Simulation summary

compound	space group	method	formation enthalpy [eV atom⁻¹]	experiment
CdI2-type MgI2	P-3m1	BEEF-vdW	-1.07	formation enthalpy = -366.94 kJ/mol (298 K)
FeGe(OH)6	P1, no. 1	vdW-DF3-opt2	-1.22	-
chalcopyrite ZnSnAs2	-	LAK	-0.27	formation enthalpy = -58.6 kJ/mol
monoclinic GaTe	C2/m, no. 12	DFT (r2SCAN)	-0.45	formation enthalpy = -78 kJ/mol (298 K, calorimetry)
Sm2Ti2O5S2	I4/mmm, no. 139	BEEF-vdW	-2.91	-
CoS2	Pa-3	PBE0	-0.50	formation enthalpy = -153 kJ/mol, or -0.529 eV per atom
LuNiC2	Amm2	DFT (PBEsol)	-0.38	-
geversite (PtSb2)	-	RPBE	-0.45	formation enthalpy = -159.6 kJ/mol, or -0.5514 eV/atom (powder, high-temperature direct synthesis calorimetry)